{"compound": "tetragonal molybdenum digermanide", "system": "-1.2% isotropic strain within the (100) plane", "method": "HSE06", "theoretical bandgap [eV]": 0.00, "expt.": "unstrained MoGe2 (phase not stated): band gap 0 eV (metallic, no gap)"}
{"compound": "trigonal B2BaBe2F2O6Zn", "space_group": "No. 147", "method": "PBE0", "theoretical bandgap [eV]": 7.86}
{"compound": "pyrite-type zinc dioxide", "system": "+1% uniaxial strain parallel to [110]", "method": "GLLB-SC", "theoretical bandgap [eV]": 4.12, "expt.": "ZnO2 (Pa-3): band gap 4.6 eV (nanostructure, optical absorption)"}
{"compound": "Cs2CdGeTe4", "space_group": "I-42m", "method": "rev-vdW-DF2", "theoretical bandgap [eV]": 0.79}
{"compound": "1T-titanium(IV) telluride", "system": "-3% isotropic strain within the (11-20) plane", "method": "HSE06+D3(BJ)", "theoretical bandgap [eV]": 0.00, "expt.": "unstrained TiTe2 (P-3m1): band gap 0 eV (metallic, no gap)"}
{"compound": "tetragonal FeMo2Pt9", "space_group": "No. 123", "system": "in the unit cell of Cr2FePt9", "method": "r²SCAN", "theoretical bandgap [eV]": 0.00}
{"compound": "tetragonal Co3Ni", "space_group": "No. 139", "method": "r²SCAN", "theoretical bandgap [eV]": 0.00}
{"compound": "orthorhombic Bi2Cs2Pt", "space_group": "No. 63", "method": "HSE06", "theoretical bandgap [eV]": 0.92}